Computed values

Within r2SCANh, ilmenite nickel titanate (remark: doubtful: the run may have ended in a false, metastable or unconverged electronic or spin state) is found to have a theoretical VBM–CBM gap of 3.6 eV.
Within HSE06, the Ni-Pt compound Ni7Pt2 in P-62m (remark: doubtful: the cell isn't fully relaxed) is found to have a theoretical VBM–CBM gap of 0.0 eV.
Within mBEEF, Sr2Cu3O5 in Cmmm is found to have a theoretical VBM–CBM gap of 0.0 eV.
the Ti-Nb-Al compound Ti3NbAl8 in Cm was studied in HSE06, where its theoretical VBM–CBM gap equals 0.0 eV.
thallium nickel scandium fluoride (TlNiScF6) in P312 was studied in DD-RSH-CAM, where its theoretical VBM–CBM gap equals 8.6 eV.
Within LDA, scandium fluoride in Pm-3m (-2% uniaxial deformation along [110]) is found to have a theoretical VBM–CBM gap of 6.4 eV.
AgCNS in C2/c (+3% uniaxial deformation along [100], cell otherwise fixed) was studied in HSE06, where its theoretical VBM–CBM gap equals 3.6 eV. Experiment gives AgCNS (C2/c) a band gap of 3.4 eV (powder, nanostructure, diffuse reflectance).
α-AgSbS2 in C2/c (started as Cc) was studied in r2SCAN, where its theoretical VBM–CBM gap equals 1.6 eV. When it is measured, the band gap is 1.7 eV (miargyrite).